Calculated properties

[HSE06 hybrid DFT] Rh-Sn compound Rh3Sn4 [R-3m, #166]: volume per atom = 18.6 Å^3/atom
[DFT (PBEsol)] Ba2PbBr3I3 [P-62m, #189]: volume per atom = 33.9 Å^3/atom
[r2SCAN+SOC] zirconium gallium boride Zr2GaB [R-3m, #166]: volume per atom = 17.7 Å^3/atom
[SevenNet-l3i5 (machine-learned potential)] ReMoO6 [P4/mmm]: volume per atom = 13.9 Å^3/atom
[MACE-MPA-0 (machine-learned potential)] sodium yttrium oxide NaYO2 [R-3m, #166]: volume per atom = 14.3 Å^3/atom; vs measured: NaYO2 (C2/c): volume = 13.62 Å³/atom (diffraction)
[r2SCAN+rVV10] ordered MoS0.5SeTe0.5 [P3m1, #156], +3% biaxial strain parallel to (0001): volume per atom = 22.1 Å^3/atom
[r2SCAN meta-GGA] Na-Hg compound NaHg [R-3m, #166], at a pressure of 4 GPa: volume per atom = 22.9 Å^3/atom; vs measured: NaHg (Cmcm) at ambient pressure: volume = 25.26 Å³/atom (diffraction)
[MACE-MPA-0 (machine-learned potential)] Cu5PS4Cl2 [Amm2, #38]: volume per atom = 17.3 Å^3/atom